NaNbO3 (space group R3m), +1.5% biaxial strain in the (0001) plane / GW (G₀W₀@PBE) / theoretical smallest direct gap: 4.988 eV; vs experiment: unstrained NaNbO3 (Pbcm): smallest direct gap = 4.45 eV (295 K, spectroscopic ellipsometry)